Computed values

As measured, SnO2 (Pbcn) has a band gap of 3.74 eV (film, optical transmission). HSE06@PBE predicts that the alpha-PbO2-type SnO₂ (001) surface (7.9 Å film) has a theoretical smallest direct gap of 2.158 eV.

PBE0@PBE gives the Zn₃S₂Se (112̄0) surface in #156 (3.9 Å film) a theoretical smallest direct gap of 4.569 eV.